Simulation summary

r2SCAN meta-GGA run on BaPtSi2 (Pmmn), interstitial F finished: binding energy of one added F atom = 4.28 eV, volume that one added F atom takes up = 8.2 Å³, change of the cell's net moment with one F atom added = 0.00 μB
r2SCAN meta-GGA run on ThLaN₂ (No. 166), neutral vacant N site (Va_N) finished: change of the net moment by a vacancy = 0.00 μB
r2SCAN meta-GGA run on Y₂N (No. 166) finished: bulk modulus = 80 GPa
r2SCAN meta-GGA run on Sn₂Cu₂Ca(401̄) surface (No. 12) finished: surface energy = 0.65 J/m2
DD-r2SCANH with spin-orbit coupling run on Hg5O4Cl2 (Ibam) finished: computed band gap = 1.85 eV
r2SCAN+rVV10 run on Sc5Ga2Sb (I4/mcm), (102) surface finished: surface energy = 1.37 J/m2
r2SCAN meta-GGA run on Hf₄C₂O(100) surface (No. 12) finished: surface energy = 1.84 J/m2
r2SCAN meta-GGA run on Rh₁₅NiMn₁₆Si₁₆ (No. 8) finished: largest atomic moment = 3.77 μB, magnetisation = 1.07 T, size of the spin polarisation at Fermi level = 17 %, lead of parallel spins over the best other order = 22 meV per magnetic atom
HSE06 hybrid DFT run on Na4TeO5 (P-1) finished: computed least direct gap = 4.16 eV
r2SCAN meta-GGA run on ErSbO4 (P-1) finished: formation energy = -2.65 eV/atom
r2SCAN meta-GGA run on Ag8GaAl2 (C2/m), (100) surface finished: surface energy = 0.99 J/m2
r2SCAN+rVV10 run on CrTe5 (P2/m) finished: barrier to sliding = 6.62 meV/Å², barrier to sliding, at the harder gap if there are two = 6.62 meV/Å²
r2SCAN meta-GGA run on ReBe16Sn7Ge8As32 (P-4) finished: net magnetic moment = 0.00 μB/atom
GW (G₀W₀@r2SCAN) run on gamma-Sr₂GeSe₄, start: r²SCAN finished: computed band gap = 3.39 eV; vs measured: band gap = 2.0 eV (optical)
r2SCAN, from the elastic constants run on CuHf₂As (No. 11) finished: longitudinal sound speed of a polycrystal = 4.78 km/s, shear sound speed of a polycrystal = 2.72 km/s, Debye temperature from the elastic constants = 345 K
a fit to the RPA's screening (on r2SCAN's bands) run on zircon-type scandium vanadate (No. 141) finished: inverse range of the screening = 1.42 Å⁻¹